Calculated properties

tetragonal DyNiO<sub>4</sub>Pt in P4/mmm by r2SCAN+U -> volume 12.7 Å³ per atom
orthorhombic O<sub>2</sub>SbTi in Cmc2<sub>1</sub> by r2SCAN+U+rVV10 -> volume 15.2 Å³ per atom
monoclinic Ba<sub>2</sub>S<sub>5</sub>Y<sub>2</sub> in C2/m by DFT (r2SCAN) -> volume 28.2 Å³ per atom
W2Te3 in P-31c by r2SCAN+rVV10 -> volume 27.2 Å³ per atom
BiNbO4 in P21 by SCAN -> volume 18.7 Å³ per atom; vs experiment: BiNbO4 (P-1): volume 13.55 Å³/atom (diffraction)
As2TeSe2 in P21/c by r2SCAN+D4 -> volume 28.1 Å³ per atom
orthorhombic La<sub>2</sub>O<sub>5</sub>SrZn in Pnma by DFT (r2SCAN) -> volume 15.5 Å³ per atom
triclinic Si<sub>3</sub>Ti in P-1 by DFT (r2SCAN) -> volume 15.4 Å³ per atom
orthorhombic NbO<sub>6</sub>SrW in Pmn2<sub>1</sub> by DFT (r2SCAN) -> volume 13.2 Å³ per atom
triclinic Er1 Ni2 O5 Sc1 in No. 2 by r2SCAN+U -> volume 10.6 Å³ per atom
monoclinic CrGa<sub>3</sub>Te<sub>6</sub> in P2<sub>1</sub>/m by r2SCAN+rVV10 -> volume 30.3 Å³ per atom
orthorhombic Bi<sub>2</sub>Ru in Pnnm by r2SCAN+rVV10 -> volume 23.7 Å³ per atom